DFT results

PBE+U gives Li₂MnO₇V₂ (Cmcm) an a of 17.70 angstrom, a lattice constant b of 5.191 angstrom and a cell parameter along the c axis of 5.347 angstrom. DFT (PBEsol) predicts that an atomically thin sheet of AuC₁₂ has a mean nearest-neighbour (NN) spacing of 1.565 angstrom, a vertical distance between the top and bottom atoms of 6.094 angstrom, an a of 4.250 angstrom and an average nearest-neighbor distance at the 12-coordinate Au site of 3.361 angstrom. DFT (PBE) gives a sheet of InGaSSe (+2% uniaxial strain along a shortest lattice vector, other dimensions held) a mean nearest-neighbour (NN) spacing of 2.532 angstrom, a vertical distance between the top and bottom atoms of 5.007 angstrom, a distance from gallium to the closest atom in its first coordination shell of 2.436 angstrom and a longest Ga–neighbour distance in the first coordination sphere of 2.645 angstrom. PBE+D3(BJ) gives NiTe2 (P63/mmc) a density of states N(E) averaged over approximately EF ± 0.2 eV of 0.511 states/eV per atom. DFT (PBE) gives ordered Sn₀.₅Si₀.₅O₂ (C2) (-3% biaxial strain in the (001) plane) a longest Si–neighbour distance in the first coordination sphere of 1.644 angstrom and a strain perpendicular to the (001) plane of 1.272 %. Experimentally, MgSiO3 (Pbca) has a volume of 10.43 Å³/atom (diffraction). PET-OMat-S (machine-learned potential) predicts that high-temperature clinoenstatite (MgSiO3) (C2/c) has a volume of 11.2 Å3/atom. Experiment gives Ba2NiO6W (Fm-3m) a volume of 13.11 Å³/atom (diffraction). PBE+U gives double perovskite Ba₂NiO₆W a volume of 13.7 Å3/atom. DFT (r2SCAN) gives Zr3Nb2C5 (I4/mmm) a volume of 12.4 Å3/atom. RPBE+D3 predicts that AlIn₅N₆ (P3m1) (remark: doubtful: it includes the strain energy of another functional's geometry) has a heat of formation of -0.03 eV per atom. DFT (PBE) predicts that B₄InP₅ (Cm) has a density of states N(E) averaged over approximately EF ± 0.2 eV of 0.060 states/eV per atom. Measurements on Cs2NaScF6 (Fm-3m) find a = 8.853 Å (cubic, perovskite-related). DFT (PBEsol) gives elpasolite Cs2NaScF6 (Fm-3m) a ρ_calc of 4.377 g cm⁻³, a mean nearest-neighbour (NN) spacing of 2.280 angstrom, an a of 8.791 angstrom and an average nearest-neighbor distance at the 6-coordinate Sc site of 2.029 angstrom. Experimentally, Tl3Y (Pm-3m) has a volume of 25.63 Å³/atom (diffraction). WC predicts that AuCu3-type Tl₃Y (Pm-3m) has a volume of 25.5 Å3/atom. DFT (PBEsol) predicts that ordered Hf₀.₂₅Ti₀.₇₅O₂ (C222) (-3% biaxial strain in the (001) plane) has a longest Ti–neighbour distance in the first coordination sphere of 2.015 angstrom and a strain perpendicular to the (001) plane of 3.431 %. DFT (PBEsol) predicts that rock-salt BrLi (Fm-3m) has a conduction-band effective mass of 0.34 m₀. Tersoff (force field) gives wurtzite Si₀.₅Ge₀.₅ (P6₃mc) a volume of 21.3 Å3/atom. HSEsol predicts that AlGa3SbP3 (R3m) (on the lattice of AlGa3AsP3) has a computed minimum direct energy gap of 1.027 eV. SevenNet-0 (machine-learned potential) gives Ca₃FeN₃ (P6₃/m) (-0.5% biaxial strain in the (0001) plane) an elastic strain energy of 0.325 meV/atom and a mean in-plane stress (negative in compression) of -0.680 GPa. SevenNet-l3i5+D3(BJ) (machine-learned potential) predicts that Ba₃HfO₉Ti₂ (P4mm) (-2.4% biaxial strain in the (001) plane) has a volume of 13.3 Å3/atom. When Ti (P63/mmc) is measured, the volume is 17.66 Å³/atom (diffraction). GFN1-xTB (tight binding) gives alpha-Ti (P63/mmc) a volume of 18.3 Å3/atom. DFT (PBE) gives B₃N₂P (Imm2) (-0.8% uniaxial strain along [100]) (remark: doubtful) a hole conductivity effective mass (directional harmonic mean) of 0.354 m₀. DFT (PBE) gives NTaV (P4/nmm) a heat of formation of -0.86 eV per atom. DFT (PBEsol) gives ordered TiGa₀.₅Al₀.₅ (P4/mmm) (+2.25% biaxial strain in the (001) plane) a density of states N(E) averaged over approximately EF ± 0.2 eV of 0.833 states/eV per atom, an elastic strain energy of 8.447 meV/atom and a mean in-plane stress (negative in compression) of 3.661 GPa. DFT (PBE) predicts that MoPt₂ (Immm) (-1.2% biaxial strain in the (001) plane) has a density of states N(E) averaged over approximately EF ± 0.2 eV of 0.629 states/eV per atom, an average vF of 5.142 10⁵ m/s, an elastic strain energy of 7.819 meV/atom and a mean in-plane stress (negative in compression) of -6.851 GPa. EAM (force field) predicts that Cu₃Ni (C2/m) (+2.25% biaxial strain in the (001) plane) has a volume of 11.9 Å3/atom.